DFT results

tin monoxide [P6_3mc]; HSE06 hybrid DFT; computed smallest direct gap: 2.024 eV [experiment: SnO (P4/nmm): smallest direct gap = 2.27 eV]
tin dioxide [P4_2/nmc]; PW91; computed smallest direct gap: 0.934 eV [experiment: SnO2 (rutile, P42/mnm): band gap = 3.8 eV (powder, UV-vis-NIR diffuse reflectance)]